Computed values

crystal & symmetry & case & method & result & experiment \\
\hline
2H-WSe2 & - & under uniaxial strain of -2.4% in the [0001] direction & PBE+D3(BJ) & unit cell dimension a 3.286 Å; lattice parameter c 12.48 Å; calculated density 9.723 g/cc; average nearest-neighbour interatomic distance 2.533 Å; smallest first-neighbour distance of selenium 2.533 Å; longest Se bond length in the first coordination shell 2.533 Å & unstrained WSe2 (P63/mmc): a = 3.28 Å; unstrained WSe2 (hexagonal, P63/mmc): density = 9 g/cm³ \\
filled skutterudite Fe4LaSb12 & - & +1.5% equibiaxial strain in (111) & DFT-PBEsol & unit cell dimension a 9.117 Å; calculated density 7.996 g/cc; average nearest-neighbour interatomic distance 2.577 Å; smallest first-neighbour distance of iron 2.523 Å; longest Fe bond length in the first coordination shell 2.540 Å; lattice strain perpendicular to the (111) planes -1.155 % & unstrained Fe4LaSb12 (Im-3): a = 9.148 Å (polycrystal, powder X-ray diffraction) \\
Ni2AgSn & Fm-3m & -3% uniaxial strain along [111] & DFT-PBEsol & unit cell dimension a 6.062 Å; calculated density 10.27 g/cc; average nearest-neighbour interatomic distance 2.551 Å; smallest first-neighbour distance of tin 2.544 Å; longest Sn bond length in the first coordination shell 2.651 Å; average strain perpendicular to the loading direction 0.844 % & - \\
tetragonal rutile SnO2 & - & - & DFT-PBE & unit cell dimension a 4.832 Å; lattice parameter c 3.243 Å; calculated density 6.612 g/cc; average nearest-neighbour interatomic distance 2.092 Å; smallest first-neighbour distance of oxygen 2.092 Å; longest O bond length in the first coordination shell 2.095 Å & a = 4.737, c = 3.185 Å (tetragonal), density = 6.8 g/cm³ (cassiterite (rutile type)) \\
NbRuPb2O6 & P4/mmm & +1% equibiaxial strain in (001) & DFT-PBE & unit cell dimension a 4.093 Å; lattice parameter c 7.972 Å; calculated density 8.756 g/cc; average nearest-neighbour interatomic distance 2.153 Å; smallest first-neighbour distance of oxygen 1.959 Å; longest O bond length in the first coordination shell 2.047 Å & - \\
MoTaN2 & C2/m & under uniaxial strain of -0.8% in the [010] direction & DFT-PBE & unit cell dimension a 12.61 Å; lattice constant b 2.886 Å; lattice parameter c 7.672 Å; calculated density 12.08 g/cc; average nearest-neighbour interatomic distance 2.192 Å; smallest first-neighbour distance of tantalum 2.180 Å & - \\
SnSrBr4 & P4/nmm & - & r²SCAN+rVV10 & unit cell dimension a 5.599 Å; lattice parameter c 11.90 Å; calculated density 4.682 g/cc; average nearest-neighbour interatomic distance 2.940 Å; smallest first-neighbour distance of bromine 2.678 Å; longest Br bond length in the first coordination shell 3.517 Å & - \\
TaTi2ZrSi8 & C222 & - & DFT-r2SCAN & unit cell dimension a 4.879 Å; lattice constant b 8.646 Å; lattice parameter c 8.404 Å; calculated density 5.551 g/cc; average nearest-neighbour interatomic distance 2.562 Å & - \\
cubic perovskite SnPbO3 & - & - & DFT-PBEsol & unit cell dimension a 4.066 Å; calculated density 9.234 g/cc; average nearest-neighbour interatomic distance 2.202 Å; smallest first-neighbour distance of tin 2.033 Å; longest Sn bond length in the first coordination shell 2.033 Å & SnPbO3 (phase not stated): density = 8.1 g/cm³ \\
ideal β-cristobalite SiO2 & - & under 3 GPa pressure & DFT-PBE & unit cell dimension a 7.416 Å; calculated density 1.957 g/cc; average nearest-neighbour interatomic distance 1.606 Å; smallest first-neighbour distance of oxygen 1.606 Å; longest O bond length in the first coordination shell 1.606 Å; relative volume change -1.962 % & SiO2 (high cristobalite (cubic), Fd-3m) at ambient pressure: a = 7.13 Å (high-temperature form, called alpha in source); SiO2 (β-cristobalite (high), Fd-3m) at ambient pressure: density = 2.2 g/cm³ (high-temperature phase) \\
SnZrSe4 & - & nanosheet, uniaxially strained in-plane by -1.2%, normal to a shortest lattice vector & DFT-PBE & unit cell dimension a 3.812 Å; lattice constant b 6.694 Å; average nearest-neighbour interatomic distance 2.716 Å; vertical height h between the lowest and highest atoms 3.211 Å; smallest first-neighbour distance of tin 2.727 Å; longest Sn bond length in the first coordination shell 2.800 Å & - \\
SnGeSe2 & Pmc21 & -0.5% biaxial strain in the (001) plane & rev-vdW-DF2 & unit cell dimension a 4.012 Å; lattice constant b 4.423 Å; lattice parameter c 11.36 Å; calculated density 5.753 g/cc; average nearest-neighbour interatomic distance 2.634 Å; smallest first-neighbour distance of tin 2.800 Å & - \\
BaPbSn2O6 & Pmm2 & -1% biaxial strain in the (100) plane & DFT-PBE & unit cell dimension a 4.203 Å; lattice constant b 8.245 Å; lattice parameter c 4.134 Å; calculated density 7.859 g/cc; average nearest-neighbour interatomic distance 2.198 Å; smallest first-neighbour distance of barium 2.889 Å & - \\
Sr3Mn10O17 & R-3m & - & PBE+U & unit cell dimension a 5.884 Å; lattice parameter c 38.73 Å & - \\
NiPt5Ge2Si2 & Cm & - & DFT (LDA) & unit cell dimension a 11.93 Å; lattice constant b 3.328 Å; lattice parameter c 7.352 Å; calculated density 14.06 g/cc; average nearest-neighbour interatomic distance 2.437 Å; conventional unit-cell parameter β 90.32 deg & - \\
WTe2 & - & nanosheet, uniaxially strained in-plane by +1%, normal to a shortest lattice vector & DFT-PBE & unit cell dimension a 3.478 Å; lattice constant b 6.375 Å; average nearest-neighbour interatomic distance 2.755 Å; vertical height h between the lowest and highest atoms 4.171 Å; smallest first-neighbour distance of tellurium 2.714 Å; longest Te bond length in the first coordination shell 2.853 Å & - \\
Mg4As2O9 & P-3c1 & -1.2% equibiaxial strain in (0001) & DFT-PBE & unit cell dimension a 5.007 Å; lattice parameter c 13.79 Å; calculated density 4.339 g/cc; average nearest-neighbour interatomic distance 1.892 Å; smallest first-neighbour distance of magnesium 2.015 Å; longest Mg bond length in the first coordination shell 2.213 Å & - \\
ordered Hf0.75Ti0.25C & Cmmm & - & DFT-PBE & unit cell dimension a 6.471 Å; lattice constant b 9.152 Å; lattice parameter c 3.242 Å; calculated density 10.92 g/cc; average nearest-neighbour interatomic distance 2.272 Å; smallest first-neighbour distance of hafnium 2.289 Å & - \\
Al2Ni & I4/mmm & +1% equibiaxial strain in (001) & DFT-PBEsol & unit cell dimension a 3.174 Å; lattice parameter c 7.904 Å; calculated density 4.699 g/cc; average nearest-neighbour interatomic distance 2.528 Å; smallest first-neighbour distance of aluminum 2.507 Å; longest Al bond length in the first coordination shell 2.699 Å & - \\
alpha-WO3 & P4/nmm & -1.5% equibiaxial strain in (110) & DFT-PBE & unit cell dimension a 5.332 Å; lattice parameter c 3.924 Å; calculated density 6.902 g/cc; average nearest-neighbour interatomic distance 1.836 Å; smallest first-neighbour distance of oxygen 1.771 Å; longest O bond length in the first coordination shell 1.918 Å & unstrained WO3 (P21/c): density = 7.16 g/cm³ (specific gravity); unstrained WO3 (tetragonal, P4/nmm): a = 5.25, c = 3.915 Å (above 700 °C) \\
SnHfSr2O6 & I4/m & -2% equibiaxial strain in (001) & DFT-PBEsol & unit cell dimension a 5.588 Å; lattice parameter c 8.339 Å; calculated density 7.250 g/cc; average nearest-neighbour interatomic distance 2.145 Å; smallest first-neighbour distance of strontium 2.568 Å; longest Sr bond length in the first coordination shell 2.794 Å & - \\
Sc2In2As3N & I4/mmm & - & DFT-PBEsol & unit cell dimension a 5.218 Å; lattice parameter c 11.42 Å; calculated density 5.965 g/cc; average nearest-neighbour interatomic distance 2.465 Å & - \\
TaNO & C2/m & under uniaxial strain of +2.25% in the [010] direction & DFT-PBEsol & unit cell dimension a 12.92 Å; lattice constant b 3.953 Å; lattice parameter c 6.673 Å; calculated density 8.617 g/cc; average nearest-neighbour interatomic distance 1.957 Å; smallest first-neighbour distance of nitrogen 1.917 Å & TaNO (C2/m): a = 12.931, b = 3.874, c = 6.698 Å (powder X-ray diffraction, on the paper's own axes) \\
GeSb2S2Te2 & - & nanosheet & rVV10 & unit cell dimension a 4.111 Å; average nearest-neighbour interatomic distance 2.834 Å; vertical height h between the lowest and highest atoms 10.95 Å; smallest first-neighbour distance of antimony 2.724 Å; longest Sb bond length in the first coordination shell 3.205 Å & - \\